How well do first-principles methods describe double perovskite Ba2MnWO6 (Fm-3m)?

Lattice constant a: calculated: PBE+U 8.317 Å; PBEsol 8.173 Å | lab: 8.203 Å (X-ray powder diffraction); 8.187 Å (cubic double perovskite, 2 K, neutron powder diffraction)
Néel temperature: calculated: r2SCAN+U 8.9 K | lab: 7.5 K (double perovskite); 9 K (double perovskite); 8 K (give or take 1, by magnetic susceptibility, on a powder)
Curie-Weiss temperature: calculated: r2SCAN+U -51 K | lab: -64 K (double perovskite); -63 K (from the magnetic susceptibility, on a powder)